First-principles data

DFT-r2SCAN predicts that a neutral O vacancy (site 2 of 2) in ScGe2TaO8 (I-4) (24-atom cell) has a calculated width of the largest electronic gap close to EF of 2.666 eV and a calculated occupied-unoccupied gap of 2.666 eV.

DFT-HSE06 gives Cs3NaMo2O8 (P-3m1) a calculated width of the largest electronic gap close to EF of 6.232 eV and a calculated occupied-unoccupied gap of 6.232 eV.

CAM-B3LYP gives Mg2GeSiN4 (Pmn21) a calculated width of the largest electronic gap close to EF of 7.332 eV and a calculated occupied-unoccupied gap of 7.332 eV.

PBEsol0 gives CaGeO3 perovskite (Pnma) a calculated width of the largest electronic gap close to EF of 4.923 eV and a calculated occupied-unoccupied gap of 4.923 eV.

HISS gives magnesium metagermanate ilmenite a calculated width of the largest electronic gap close to EF of 7.430 eV and a calculated occupied-unoccupied gap of 7.430 eV. When MgGeO3 (Pbca) is measured, the optical gap is 5.68 eV (polycrystal, 295 K, diffuse reflectance).

DFT-HSE06 predicts that a copper atom occupying a silicon lattice site in tribarium silicate (I4/mcm) (1 of 4 replaced) has a calculated width of the largest electronic gap close to EF of 3.600 eV, a calculated occupied-unoccupied gap of 0.953 eV, a net spin magnetisation per cell of 3 μ_B and a maximum spin magnetic moment on a single atom of 1.049 μ_B.

DFT-HSE06 gives V substituting for Pb in beta-PbO2 (P42/mnm) (1 in 8) a calculated width of the largest electronic gap close to EF of 0.466 eV and a calculated occupied-unoccupied gap of 0.000 eV. In experiments on undoped PbO2 (β, P42/mnm), the optical gap is 1.7 eV.

DFT-HSE06 gives osmium tetrabromide (Cmmm) a calculated width of the largest electronic gap close to EF of 1.590 eV, a calculated occupied-unoccupied gap of 1.590 eV and a maximum spin magnetic moment on a single atom of 1.474 μ_B.

WC predicts that a neutral Al vacancy in BeGaAlSe4 (I-4) (56-atom cell) has a calculated width of the largest electronic gap close to EF of 1.378 eV and a calculated occupied-unoccupied gap of 0.109 eV.

r2SCAN+rVV10+SOC gives a cadmium atom occupying an indium lattice site (site 1 of 7) in In7P5Sb2 (P1) (1 of 14 replaced) a calculated width of the largest electronic gap close to EF of 0.222 eV and a calculated occupied-unoccupied gap of 0.000 eV.

DFT-HSE06 predicts that InGa3P2Sb2 (C2) has a calculated width of the largest electronic gap close to EF of 1.239 eV and a calculated occupied-unoccupied gap of 1.239 eV.

sX-LDA gives MgMnTeO6 (P312) (remark: not the ground state) a calculated width of the largest electronic gap close to EF of 2.868 eV, a calculated occupied-unoccupied gap of 2.868 eV and a maximum spin magnetic moment on a single atom of 3.586 μ_B.

ωB97X gives LiScAs2O7 (C2) a calculated width of the largest electronic gap close to EF of 11.11 eV and a calculated occupied-unoccupied gap of 11.11 eV.

DD-r2SCANH predicts that a neutral Gd vacancy (site 2 of 2) in Gd3AlO6 (Cmc21) (40-atom cell) (remark: doubtful) has a calculated width of the largest electronic gap close to EF of 4.503 eV, a calculated occupied-unoccupied gap of 0.921 eV, a net spin magnetisation per cell of 74 μ_B and a maximum spin magnetic moment on a single atom of 6.956 μ_B.

rev-vdW-DF2 predicts that a neutral native tin interstitial in Li2SnGeS4 (Cm) (calculated in a cell of 32 atoms) has a calculated width of the largest electronic gap close to EF of 0.782 eV and a calculated occupied-unoccupied gap of 0.782 eV.

revPBE0 predicts that a neutral sulfur vacancy (site 3 of 5) in Cd6HgS5Se2 (R3m) (calculated in a cell of 42 atoms) has a calculated width of the largest electronic gap close to EF of 1.869 eV and a calculated occupied-unoccupied gap of 1.869 eV.